According to B3LYP, wurtzite GaP in #186 has a theoretical direct band gap of 2.659 eV. When GaP (P63mc) is measured, the band gap is 2.19 eV (nanostructure, film, 10 K, photoluminescence excitation).

At the DFT-PBEsol level, InBPAs in #160 (remark: doubtful: the gap is so narrow that the bands may be crossed or inverted) shows a theoretical bandgap of 0.06 eV.